stannite-type copper zinc tin sulfide, +0.8% (100) biaxial strain by MACE-MPA-0 (machine-learned potential) => energy relative to the unstrained cell 0.496 meV/atom, mean in-plane stress, positive in tension 0.484 GPa
Hf5N5O2 (C2/m), -0.8% biaxial strain in the (001) plane by DFT (PBE) => density of states within about 0.4 eV of the Fermi level 0.106 states/eV per atom, energy relative to the unstrained cell 2.597 meV/atom, mean in-plane stress, positive in tension -4.331 GPa
cubic perovskite PTO by DFT (r2SCAN) => calculated smallest direct gap 1.944 eV
ordered GaSb0.75As0.25 (P-43m, cubic), +2% strain along [001], no Poisson relaxation by DFT (PBEsol) => mean distance to the nearest neighbour 2.577 Å, shortest distance from Sb to its first shell of neighbours 2.649 Å, longest distance from Sb to its first shell of neighbours 2.651 Å
Mn3NiO (P4/mmm) by DFT (PBE) => density of states within about 0.2 eV of the Fermi level 1.172 states/eV per atom, spin polarisation near the Fermi level 30.95 %, largest spin moment on one atom 2.796 μB
MnCl2 (manganese chloride) (C2/m, monoclinic), +2.4% (001) biaxial strain by DFT-LDA => volume 21 Å³/atom
ScHS2 (Cmc2_1, orthorhombic), +0.5% (010) biaxial strain by PET-OMat-S+D3(BJ) (machine-learned potential) => energy relative to the unstrained cell 0.299 meV/atom, mean in-plane stress, positive in tension 0.515 GPa
ordered NiSe0.5Te0.5 (P-3m1, trigonal) by DFT (PBE) => volume 17 Å³/atom
BiKO2 (R-3m, rhombohedral) by DFT (PBEsol) => electron effective mass 0.34 m_e
AsRuO3 (R3m, rhombohedral), +1.6% (0001) biaxial strain by DFT (r2SCAN) => volume 13 Å³/atom
Au3Co3Fe2 (Pmmm, orthorhombic) by DFT (PBEsol) (remark: doubtful: it includes the strain energy of another functional's geometry) => formation energy 0.2 eV/atom
ordered Ga0.25Al0.75N (P3m1, trigonal), +1.6% strain along [0001], no Poisson relaxation by DFT (PBEsol) => energy relative to the unstrained cell 3.065 meV/atom, uniaxial stress, positive in tension 5.886 GPa
NbN (niobium mononitride) (I4_1md, tetragonal) by DFT (PBE) => bulk modulus 316 GPa [measured: NbN (hexagonal epsilon-NbN, P63/mmc): bulk modulus = 373.3 GPa (ceramic, 300 K, ultrasonic interferometry)]
marcasite-type iron diarsenide, constrained to the RuAs2 lattice by GW (G0W0@PBE) (remark: doubtful: the step to a band edge, which was taken from another method's bands, may not hold here) => calculated smallest direct gap 0.427 eV
antifluorite potassium selenide (Fm-3m, cubic) by vdW-DF-cx (remark: without LO-TO splitting) => highest zone-center phonon 123 cm-1
27R-silicon carbide, -0.8% axial strain in the [1-100] direction by GFN1-xTB (tight binding) (remark: doubtful) => electron effective mass 0.57 m_e [measured: unstrained SiC (α, wurtzite, P63mc): electron mass = 0.6 m_e]